First-principles data

HSE06 run on tetragonal titanium tin oxide TiSn2O6 (P42/mnm, no. 136) finished: calculated smallest valence-to-conduction band separation at the same k-point = 3.56 eV, bandgap calculated with spin–orbit coupling (SOC) = 3.56 eV
HSE06 run on orthorhombic barium germanate finished: calculated smallest valence-to-conduction band separation at the same k-point = 5.57 eV
HSE06 run on orthorhombic Li3AlSiO5 (Pna21, no. 33) finished: calculated smallest valence-to-conduction band separation at the same k-point = 6.98 eV
B3LYP run on tetragonal copper zinc aluminum sulfide CuZn2AlS4 (I-42m, no. 121) finished: calculated smallest valence-to-conduction band separation at the same k-point = 3.13 eV, density = 3.61 g/cm³, ΔE vs. competing phases = 1 meV/atom
HSE06 run on monoclinic mercury cadmium oxide HgCd2O3 (C2/m, no. 12) finished: calculated smallest valence-to-conduction band separation at the same k-point = 1.56 eV
HSE06 run on monoclinic calcium selenite (P21/c, no. 14) finished: calculated smallest valence-to-conduction band separation at the same k-point = 6.04 eV
HSE06 run on monoclinic barium niobium oxide Ba2Nb2O7 (C2/m, no. 12) finished: calculated smallest valence-to-conduction band separation at the same k-point = 5.83 eV, bandgap calculated with spin–orbit coupling (SOC) = 5.81 eV
HSE06 run on ilmenite-type MnSnO3 (R-3) finished: calculated smallest valence-to-conduction band separation at the same k-point = 2.46 eV, bandgap calculated with spin–orbit coupling (SOC) = 2.40 eV
HSE06 run on orthorhombic magnesium phosphide MgP2 (Pna21, no. 33) finished: calculated smallest valence-to-conduction band separation at the same k-point = 2.32 eV
HSE06 run on orthorhombic yttrium aluminum nitride YAlN2 (Pna21, no. 33) finished: calculated smallest valence-to-conduction band separation at the same k-point = 3.61 eV, density = 4.38 g/cm³, ΔE vs. competing phases = 181 meV/atom
HSE06 run on monoclinic CuGaOS (P21/c, no. 14) finished: calculated smallest valence-to-conduction band separation at the same k-point = 1.16 eV, bandgap calculated with spin–orbit coupling (SOC) = 1.16 eV, density = 4.39 g/cm³, ΔE vs. competing phases = 56 meV/atom
HSE06 run on rhombohedral scandium zirconium oxide Sc2Zr5O13 (R3, no. 146) finished: calculated smallest valence-to-conduction band separation at the same k-point = 5.58 eV
HSE06 run on monoclinic indium gallium phosphide InGa2P3 (Cc, no. 9) finished: calculated smallest valence-to-conduction band separation at the same k-point = 2.18 eV
HSEsol run on cubic calcium yttrium oxide CaY2O4 (Fd-3m, no. 227) finished: calculated smallest valence-to-conduction band separation at the same k-point = 5.92 eV, bandgap calculated with spin–orbit coupling (SOC) = 5.80 eV, density = 4.35 g/cm³, ΔE vs. competing phases = 56 meV/atom
HSE06+D3 run on rhombohedral sodium bismuth telluride NaBiTe2 (R-3m, no. 166) finished: calculated smallest valence-to-conduction band separation at the same k-point = 1.84 eV, bandgap calculated with spin–orbit coupling (SOC) = 0.76 eV, density = 6.71 g/cm³, ΔE vs. competing phases = -51 meV/atom
HSE06 run on orthorhombic La2NHCl2 (Ibam, no. 72) finished: calculated smallest valence-to-conduction band separation at the same k-point = 4.13 eV, bandgap calculated with spin–orbit coupling (SOC) = 4.12 eV, density = 5.04 g/cm³, ΔE vs. competing phases = -58 meV/atom
HSEsol run on forsterite (Mg2SiO4) (Pnma) finished: calculated smallest valence-to-conduction band separation at the same k-point = 6.71 eV, density = 3.29 g/cm³, ΔE vs. competing phases = -24 meV/atom; vs measured: band gap 8.7 eV (forsterite, 300 K, normal-incidence specular reflectance), density 3.2 g/cm³ (forsterite, specific gravity)
HSE06 run on tetragonal In4GeAs2S (I-4, no. 82) finished: calculated smallest valence-to-conduction band separation at the same k-point = 0.46 eV, bandgap calculated with spin–orbit coupling (SOC) = 0.38 eV
r2SCAN0 run on alpha-strontium metasilicate finished: calculated smallest valence-to-conduction band separation at the same k-point = 7.60 eV, density = 3.69 g/cm³, ΔE vs. competing phases = -59 meV/atom; vs measured: density 3.65 g/cm³ (monoclinic)
r2SCAN+rVV10 run on Mg5In2Se8 (P-3m1) finished: calculated smallest valence-to-conduction band separation at the same k-point = 1.34 eV
HSE06+D3 run on CdBr2 (P63mc) finished: calculated smallest valence-to-conduction band separation at the same k-point = 4.09 eV, bandgap calculated with spin–orbit coupling (SOC) = 3.92 eV, density = 5.38 g/cm³; vs measured: CdBr2 (R-3m): band gap 4.5 eV, band gap 4.47 eV, density 5192 kg/m³ (298 K)
HSE06 run on tetragonal AgCuZnSiTe4 (I-4, no. 82) finished: calculated smallest valence-to-conduction band separation at the same k-point = 1.64 eV, density = 5.66 g/cm³, ΔE vs. competing phases = -14 meV/atom
r2SCANh run on tetragonal indium aluminum phosphide InAlP2 (P-4m2, no. 115) finished: calculated smallest valence-to-conduction band separation at the same k-point = 2.60 eV, density = 3.71 g/cm³, ΔE vs. competing phases = 15 meV/atom; vs measured: In0.5Al0.5P (zincblende random alloy, F-43m): smallest direct gap 2.6 eV (film, low-temperature optical absorption)
HSE06 run on rhombohedral sodium copper selenide Na3CuSe2 (R-3c, no. 167) finished: calculated smallest valence-to-conduction band separation at the same k-point = 3.58 eV
HSE06 run on orthorhombic CaYO(BO3) (Pnma, no. 62) finished: calculated smallest valence-to-conduction band separation at the same k-point = 6.07 eV
r2SCAN run on orthorhombic MgTe2O5 (Pbcn, no. 60) finished: calculated smallest valence-to-conduction band separation at the same k-point = 2.74 eV
HSE06 run on BaGa4O7 (C2/c) finished: calculated smallest valence-to-conduction band separation at the same k-point = 4.25 eV
HSE06 run on tetragonal calcium lanthanum sulfide (I-42d, no. 122) finished: calculated smallest valence-to-conduction band separation at the same k-point = 3.10 eV, bandgap calculated with spin–orbit coupling (SOC) = 3.03 eV; vs measured: CaLa2S4 (Th3P4 type, I-43d): band gap 2.7 eV (powder)
HSE06 run on trigonal Ca2SeCl2 (P-3m1, no. 164) finished: calculated smallest valence-to-conduction band separation at the same k-point = 4.95 eV
HSE06 run on trigonal calcium magnesium gold phosphide Ca3Mg2Au2P4 (P-3m1, no. 164) finished: calculated smallest valence-to-conduction band separation at the same k-point = 0.15 eV, bandgap calculated with spin–orbit coupling (SOC) = 0.16 eV, density = 4.89 g/cm³, ΔE vs. competing phases = 2 meV/atom
HSE06 run on cubic strontium calcium oxide SrCa3O4 (Pm-3m, no. 221) finished: calculated smallest valence-to-conduction band separation at the same k-point = 5.02 eV
HSE06 run on rhombohedral RbCd(NO2)3 (R3, no. 146) finished: calculated smallest valence-to-conduction band separation at the same k-point = 4.13 eV, bandgap calculated with spin–orbit coupling (SOC) = 4.12 eV